Calculations on Co6MnMo [P-6m2] with DFT-HSE06 yield a magnetic moment of 2.06 μB/atom.
Calculations on TiCo [P4/mmm] (on the lattice of TiIr) with DFT-PBEsol yield a magnetic moment of 0.00 μB/atom.
Calculations on FeLa2NiO6 [R-3] with DFT-r2SCAN (remark: doubtful: the run may have ended in a false, metastable or unconverged electronic or spin state) yield a magnetic moment of 0.40 μB/atom.
With HSEsol, we obtain for CoFe3Mn2 [C2/m] (-0.8% biaxial strain parallel to (001)) a magnetic moment of 2.88 μB/atom.
Calculations on CoNbRuTi [F-43m] with DFT-HSE06 (remark: not the ground state) yield a magnetic moment of 0.47 μB/atom.
Calculations on Ge8H24N6NiO4 [P-1] with LDA+U yield a magnetic moment of 0.05 μB/atom.
Calculations on HfMn3Ga8 [P3m1] (at 6 GPa) with DFT-r2SCAN yield a magnetic moment of 0.89 μB/atom.
With DFT-HSE06, we obtain for Pt2Se8TiV [P2/m] a magnetic moment of 0.10 μB/atom.
With EV93, we obtain for FeGaO6Zn3 [R3m] (keeping the Zn3InFeO6 lattice) a magnetic moment of 0.25 μB/atom.
With DFT (LDA), we obtain for Ir2O6Sr [P-31m] a magnetic moment of 0.17 μB/atom.
With DFT-PBEsol, we obtain for CaFeGe2 [Cmcm] a magnetic moment of 0.00 μB/atom.
In experiments on AsTeU (I4/mmm), the saturation moment per atom is 0.43 μB (magnetization). With LDA (VWN), we obtain for AsTeU [I4/mmm] a magnetic moment of 0.63 μB/atom.
With DFT-r2SCAN, we obtain for Mn12Sn5 [R32] (keeping the Mn12Ge5 lattice) a magnetic moment of 1.49 μB/atom.
Calculations on CoF3Rb [P4/mmm] (keeping the KCoF3 lattice) with optB86b-vdW yield a magnetic moment of 0.00 μB/atom.
With AM05, we obtain for CsOsF6 [R-3m] (+0.5% uniaxial strain along [1-100]) a magnetic moment of 0.38 μB/atom.
With optB88-vdW+U, we obtain for As2Fe3O8 [P-1] (+2% biaxial strain parallel to (001)) a magnetic moment of 0.92 μB/atom.
Calculations on Fe6GaSi [P-6m2] with DFT-PBEsol yield a magnetic moment of 1.52 μB/atom.
With rev-vdW-DF2, we obtain for Mn5WZr4 [P4/mmm] a magnetic moment of 0.14 μB/atom.
Calculations on Mo3Se4 [R-3m] with DFT (LDA) (remark: not the ground state; doubtful: a missing or small moment may come from starting with too little spin, or none) yield a magnetic moment of 0.00 μB/atom.
Calculations on Mn2S6Ta [C2/m] (magnetic moments reversed on every other (010) plane) with vdW-DF-cx yield a magnetic moment of 0.00 μB/atom.
Calculations on Ni2PdZn [P4/mmm] (keeping the PdNi2Al lattice) with PBEsol+SOC yield a magnetic moment of 0.27 μB/atom.
Calculations on Al2Co [I4/mmm] (keeping the RuAl2 lattice) with DFT-r2SCAN yield a magnetic moment of 0.33 μB/atom.
With DFT-r2SCAN, we obtain for Co4GeMn3 [Cmcm] a magnetic moment of 1.63 μB/atom.
Calculations on NbNi4 [R-3m] with DFT-HSE06 (remark: doubtful: the cell isn't fully relaxed) yield a magnetic moment of 0.60 μB/atom.